Computed values

Within r²SCAN+rVV10, La2 Rh4 Sb3 Sn1 [P-4m2] (remark: the magnetic order is undecided) is found to have a largest atomic magnetic moment of 0.37 μB, a volume magnetization μ<sub>0M</sub> of 0.04 T, a modulus of the electron spin polarization P(E<sub>F</sub>) of 10 % and a ferromagnetic stabilization energy relative to the lowest competing magnetic order of 1 meV per magnetic atom.
Au1 La4 Te3 [Cmmm] was studied in r²SCAN (remark: the magnetic order is undecided), where its largest atomic magnetic moment equals 0.06 μB, its volume magnetization μ<sub>0M</sub> equals 0.03 T, its modulus of the electron spin polarization P(E<sub>F</sub>) equals 25 % and its ferromagnetic stabilization energy relative to the lowest competing magnetic order equals 1 meV per magnetic atom.
Within r²SCAN+rVV10, In31 Ni1 S32 Te16 [Cm] (remark: the magnetic order is undecided) is found to have a largest atomic magnetic moment of 1.46 μB, a volume magnetization μ<sub>0M</sub> of 0.01 T and a ferromagnetic stabilization energy relative to the lowest competing magnetic order of -1 meV per magnetic atom.
Al1 Mn5 Ti6 [Immm] was studied in r²SCAN, where its largest atomic magnetic moment equals 2.85 μB, its volume magnetization μ<sub>0M</sub> equals 0.32 T, its modulus of the electron spin polarization P(E<sub>F</sub>) equals 65 % and its ferromagnetic stabilization energy relative to the lowest competing magnetic order equals 61 meV per magnetic atom.
Ge8VAs7Te20 [Cm] was studied in r²SCAN+rVV10 (remark: the magnetic order is undecided), where its largest atomic magnetic moment equals 2.28 μB, its volume magnetization μ<sub>0M</sub> equals 0.02 T, its modulus of the electron spin polarization P(E<sub>F</sub>) equals 74 % and its ferromagnetic stabilization energy relative to the lowest competing magnetic order equals 5 meV per magnetic atom.
Cr1 Cu1 O2 [R-3m] was studied in r²SCAN+U+rVV10, where its largest atomic magnetic moment equals 2.42 μB, its volume magnetization μ<sub>0M</sub> equals 0.00 T and its ferromagnetic stabilization energy relative to the lowest competing magnetic order equals -10 meV per magnetic atom. Experiment gives it an ordered moment of 2.8 μB (for Cr, give or take 0.2, the largest moment of an elliptical helix, at 5 K, by neutron diffraction, on a single crystal).
Within BEEF-vdW, Al6 Fe5 [I4/mmm] is found to have a largest atomic magnetic moment of 1.65 μB, a volume magnetization μ<sub>0M</sub> of 0.00 T, a modulus of the electron spin polarization P(E<sub>F</sub>) of 0.00 % and a ferromagnetic stabilization energy relative to the lowest competing magnetic order of -27 meV per magnetic atom.
Within r²SCAN, Er1 Mo1 O6 Sr2 [P2<sub>1</sub>/c] (remark: 4f moments left out; the magnetic order is undecided) is found to have a largest atomic magnetic moment of 0.52 μB, a volume magnetization μ<sub>0M</sub> of 0.09 T, a modulus of the electron spin polarization P(E<sub>F</sub>) of 100 % and a ferromagnetic stabilization energy relative to the lowest competing magnetic order of 2 meV per magnetic atom.
Co1 Fe3 [P4/mmm] was studied in r²SCAN, where its largest atomic magnetic moment equals 2.87 μB, its volume magnetization μ<sub>0M</sub> equals 2.48 T, its modulus of the electron spin polarization P(E<sub>F</sub>) equals 18 % and its ferromagnetic stabilization energy relative to the lowest competing magnetic order equals 220 meV per magnetic atom. Experimentally, Co1 Fe3 (phase not stated) has a saturation magnetisation of 2.504 T (298 K).
Within r²SCAN+rVV10, In2 O1 Sc6 [P-3m1] is found to have a largest atomic magnetic moment of 0.28 μB, a volume magnetization μ<sub>0M</sub> of 0.24 T, a modulus of the electron spin polarization P(E<sub>F</sub>) of 54 % and a ferromagnetic stabilization energy relative to the lowest competing magnetic order of 15 meV per magnetic atom.
Within r²SCANh, Ca32MnTi7N32 [P1] (remark: the magnetic order is undecided) is found to have a largest atomic magnetic moment of 2.44 μB and a volume magnetization μ<sub>0M</sub> of 0.03 T.
In16 O32 V1 Zn7 [P-43m] was studied in r²SCANh (remark: the magnetic order is undecided), where its largest atomic magnetic moment equals 1.54 μB and its volume magnetization μ<sub>0M</sub> equals 0.03 T.
Within r²SCAN, Mn1 Si2 Y2 [C2/m] is found to have a largest atomic magnetic moment of 3.47 μB, a volume magnetization μ<sub>0M</sub> of 0.00 T, a modulus of the electron spin polarization P(E<sub>F</sub>) of 0.00 % and a ferromagnetic stabilization energy relative to the lowest competing magnetic order of -146 meV per magnetic atom.
Al1 Co3 Sc2 [R-3m] was studied in r²SCAN+rVV10 (remark: the magnetic order is undecided), where its largest atomic magnetic moment equals 1.57 μB, its volume magnetization μ<sub>0M</sub> equals 0.00 T, its modulus of the electron spin polarization P(E<sub>F</sub>) equals 0.00 % and its ferromagnetic stabilization energy relative to the lowest competing magnetic order equals -3 meV per magnetic atom.
Co1 Zn4 [I4/m] was studied in r²SCAN+rVV10, where its largest atomic magnetic moment equals 1.26 μB, its volume magnetization μ<sub>0M</sub> equals 0.18 T, its modulus of the electron spin polarization P(E<sub>F</sub>) equals 76 % and its ferromagnetic stabilization energy relative to the lowest competing magnetic order equals 57 meV per magnetic atom.
ScIrO4 [P21/c] was studied in r²SCANh, where its largest atomic magnetic moment equals 0.77 μB, its volume magnetization μ<sub>0M</sub> equals 0.00 T and its ferromagnetic stabilization energy relative to the lowest competing magnetic order equals -46 meV per magnetic atom.
Within r²SCAN+rVV10, Sc9Al3O2 [P-3m1] is found to have a largest atomic magnetic moment of 0.24 μB, a volume magnetization μ<sub>0M</sub> of 0.17 T, a modulus of the electron spin polarization P(E<sub>F</sub>) of 13 % and a ferromagnetic stabilization energy relative to the lowest competing magnetic order of 6 meV per magnetic atom.
Within r²SCAN, Al7 Mo1 O48 W12 [P1] (remark: the magnetic order is undecided) is found to have a largest atomic magnetic moment of 1.49 μB, a volume magnetization μ<sub>0M</sub> of 0.03 T and a ferromagnetic stabilization energy relative to the lowest competing magnetic order of 0.0 meV per magnetic atom.
Within r²SCAN+U, Ca5 Dy1 Fe1 O30 Si6 Ti5 [P1] (remark: 4f moments left out; the magnetic order is undecided) is found to have a largest atomic magnetic moment of 3.94 μB, a volume magnetization μ<sub>0M</sub> of 0.11 T and a ferromagnetic stabilization energy relative to the lowest competing magnetic order of 0.0 meV per magnetic atom.
Within r²SCAN, O5 Ti2 V1 [Cmcm] is found to have a largest atomic magnetic moment of 1.73 μB, a volume magnetization μ<sub>0M</sub> of 0.00 T, a modulus of the electron spin polarization P(E<sub>F</sub>) of 0.00 % and a ferromagnetic stabilization energy relative to the lowest competing magnetic order of -5 meV per magnetic atom.
Within r²SCAN+rVV10, Ni1 P1 Te3 [C2/m] is found to have a largest atomic magnetic moment of 1.08 μB, a volume magnetization μ<sub>0M</sub> of 0.00 T and a ferromagnetic stabilization energy relative to the lowest competing magnetic order of -88 meV per magnetic atom.
Within r²SCAN, Mn1 O7 Sb1 Y2 [Imma] is found to have a largest atomic magnetic moment of 3.33 μB, a volume magnetization μ<sub>0M</sub> of 0.00 T and a ferromagnetic stabilization energy relative to the lowest competing magnetic order of -2 meV per magnetic atom.
Within HSE06, CuNi7Ta16O48 [P-1] (remark: the magnetic order is undecided) is found to have a largest atomic magnetic moment of 1.73 μB, a volume magnetization μ<sub>0M</sub> of 0.01 T and a ferromagnetic stabilization energy relative to the lowest competing magnetic order of -2 meV per magnetic atom.
Within r²SCAN+U, VSi2O6 [C2/c] (remark: the magnetic order is undecided) is found to have a largest atomic magnetic moment of 0.79 μB, a volume magnetization μ<sub>0M</sub> of 0.11 T and a ferromagnetic stabilization energy relative to the lowest competing magnetic order of 0.0 meV per magnetic atom.
Within r²SCAN, Cu1 F5 Rb1 [P4/mmm] is found to have a largest atomic magnetic moment of 0.37 μB, a volume magnetization μ<sub>0M</sub> of 0.00 T and a ferromagnetic stabilization energy relative to the lowest competing magnetic order of -37 meV per magnetic atom.
Within r²SCAN+rVV10, Ti7VS24 [Cm] (remark: the magnetic order is undecided) is found to have a largest atomic magnetic moment of 1.06 μB, a volume magnetization μ<sub>0M</sub> of 0.02 T and a ferromagnetic stabilization energy relative to the lowest competing magnetic order of -2 meV per magnetic atom.
Within r²SCAN, Ca1 O4 Ru1 [Pbcn] is found to have a largest atomic magnetic moment of 0.85 μB, a volume magnetization μ<sub>0M</sub> of 0.00 T and a ferromagnetic stabilization energy relative to the lowest competing magnetic order of -21 meV per magnetic atom.
Within r²SCAN, ErTiSb [I4/mmm] (remark: 4f moments left out) is found to have a largest atomic magnetic moment of 1.27 μB, a volume magnetization μ<sub>0M</sub> of 0.00 T, a modulus of the electron spin polarization P(E<sub>F</sub>) of 0.00 % and a ferromagnetic stabilization energy relative to the lowest competing magnetic order of -43 meV per magnetic atom.
Cu16Fe8GeSi7Se32 [C2] was studied in r²SCAN, where its largest atomic magnetic moment equals 3.29 μB, its volume magnetization μ<sub>0M</sub> equals 0.00 T and its ferromagnetic stabilization energy relative to the lowest competing magnetic order equals -15 meV per magnetic atom.
Ba24 O36 W1 Zr5 [P-3] was studied in HSEsol (remark: the magnetic order is undecided), where its largest atomic magnetic moment equals 0.78 μB and its volume magnetization μ<sub>0M</sub> equals 0.02 T.
Within HSE06, Mg7 O16 V9 [P-1] is found to have a largest atomic magnetic moment of 2.18 μB, a volume magnetization μ<sub>0M</sub> of 0.11 T and a ferromagnetic stabilization energy relative to the lowest competing magnetic order of -276 meV per magnetic atom.
Within r²SCAN+U+rVV10, Co1 Na1 O6 Sm1 W1 [P2<sub>1</sub>] (remark: 4f moments left out) is found to have a largest atomic magnetic moment of 2.60 μB, a volume magnetization μ<sub>0M</sub> of 0.00 T and a ferromagnetic stabilization energy relative to the lowest competing magnetic order of -4 meV per magnetic atom.